First-principles data

crystal, space group, case, functional, remark, result, experiment
BeCd3SeTe3, Amm2, -, DD-RSH-CAM, -, calculated band gap 2.0 eV, -
intermetallic Mn2CoIn, P4mm, -, r²SCAN, -, formation energy 0.0 eV/atom, -
rubidium scandium sulfide RbScS2, P63/mmc, -, r²SCAN, -, formation energy -2.0 eV/atom, -
BaSe2O6, R3, -, LDA, doubtful, hole mass (harmonic mean over directions) 1.635 m_e, -
AlBNAs, Amm2, -, rev-vdW-DF2, without LO-TO splitting, highest zone-center phonon frequency 1311 cm-1, -
AlSi2HS, P3m1, -, rev-vdW-DF2, -, elastic constant C33 24.60 GPa; elastic constant C44 12.18 GPa; Poisson's ratio (Hill average) 0.213, -
InB3As4, P-4m2, -, PBEsol, -, formation energy 0.1 eV/atom, -
yttrium copper silicide YCu2Si, P63/mmc, -, PET-MAD-S 1.6 (machine-learned potential), -, bulk modulus 108 GPa, -
cubic cadmium(II) telluride, -, -, r2SCAN+SOC, -, calculated band gap 0.9 eV, "band gap = 1.44 eV (cubic, direct)"
Sr2IrRuFe2Pb4, C222, -, r²SCAN, doubtful, lowest optical phonon at the zone centre (negative if imaginary) -71.74 cm⁻¹, -
strontium calcium oxide SrCaO2, I41/amd, +3% uniaxial strain parallel to [110], r2SCAN+D3(BJ)-ATM, -, volume 16 Å³/atom, -
monoclinic gallium monotelluride, -, +3% uniaxial strain parallel to [010], r2SCAN+D3(BJ), -, lattice constant a 17.30 Å; lattice constant b 4.208 Å; lattice constant c 10.54 Å; density 5.314 g/cm³; mean distance to the nearest neighbour 2.541 Å; shortest distance from Te to its first shell of neighbours 2.640 Å, "GaTe (C2/m): a = 17.404, b = 4.077, c = 10.456 Å (on the paper's own axes); unstrained GaTe (monoclinic, C2/m): density = 5.44 g/cm³"
intermetallic AlLa2Y, P4mm, -, LDA, doubtful: it relaxed to a cell whose proportions differ from the given one's by over 8%, calculated band gap 0.0 eV, -
GePb3C3Sn, R3m, -, PBEsol, without LO-TO splitting, highest zone-center phonon frequency 582 cm-1, -
gallium selenide Ga2Se5, I4/m, -, SevenNet-0 (machine-learned potential), -, elastic constant C44 14.10 GPa; Poisson's ratio (Hill average) 0.218; longitudinal speed of sound in a polycrystal 2.784 km/s; transverse speed of sound in a polycrystal 1.672 km/s; elastic Debye temperature 184.2 K, -
bismuth thiochloride, P3m1, -, rVV10, -, lowest optical phonon at the zone centre (negative if imaginary) 98.92 cm⁻¹, -
intermetallic HfTiNbSn, P4mm, -, HSE06, -, elastic constant C13 95.76 GPa; elastic constant C33 204.8 GPa; elastic constant C44 79.26 GPa; Poisson's ratio (Hill average) 0.307; longitudinal speed of sound in a polycrystal 4.747 km/s; transverse speed of sound in a polycrystal 2.507 km/s, -
MgTi2Ta, Cmmm, -, r2SCAN+SOC, doubtful: it includes the strain energy of another functional's geometry, formation energy 0.1 eV/atom, -
Ga4Al2As5P, Cm, -, PBEsol, -, formation energy -0.4 eV/atom, -
intermetallic Y5Mg, P-6m2, -, PET-OMAD-S (machine-learned potential), -, bulk modulus 35 GPa, -
copper manganese arsenide CuMnAs, P4/nmm, -1% (001) biaxial strain, BLYP, not the ground state, density of states within about 0.2 eV of the Fermi level 0.649 states/eV per atom; spin polarisation near the Fermi level -12.71 %; largest spin moment on one atom 2.592 μB, "CuMnAs (tetragonal Cu2Sb type, P4/nmm): ordered moment = 3.6 μB (film, for Mn, 300 K, neutron diffraction)"
TlIn3H4Se4, P1, -, rVV10, -, mean electron effective mass 0.23 m_e, -
intermetallic Ti3Ni2Zn3, P-62m, -, MACE-MPA-0 (machine-learned potential), without LO-TO splitting, highest zone-center phonon frequency 229 cm-1, -
intermetallic LaPd2Ga, R-3m, -, r²SCAN, -, density 8.444 g/cm³; mean distance to the nearest neighbour 2.734 Å; lattice constant a 4.415 Å; lattice constant c 14.73 Å; mean distance from the Ga site to its 6 nearest neighbours 2.622 Å, -
Mo3S4Se2, P3m1, -, MS-PBEl, doubtful: it includes the strain energy of another functional's geometry, formation energy -0.4 eV/atom, -
magnesium zirconium nitride MgZrN2, R-3m, -, HSE06, -, highest zone-centre vibration of the computed cell 651.9 cm⁻¹, -
intermetallic RuNi3Al4, P4/mmm, -, MACE-MPA-0 (machine-learned potential), -, bulk modulus 174 GPa, -
titanium tungsten carbide Ti2W2C3, I4/mmm, -, PBEsol, without LO-TO splitting, highest zone-center phonon frequency 808 cm-1, -
copper selenophosphate, P-43m, -0.5% (001) biaxial strain, SevenNet-l3i5 (machine-learned potential), -, "energy relative to the unstrained cell 0.171 meV/atom; mean in-plane stress, positive in tension -0.264 GPa", -
dolomite CaMgC2O6, R-3, -, r²SCAN, -, calculated band gap 5.9 eV, -
GeSc2S4, R3m, -, rVV10, -, formation energy -1.5 eV/atom, -
intermetallic HfPt2, I4/mmm, -, HSEsol, -, density of states within about 0.2 eV of the Fermi level 0.419 states/eV per atom; mean Fermi velocity 5.367 10⁵ m/s, -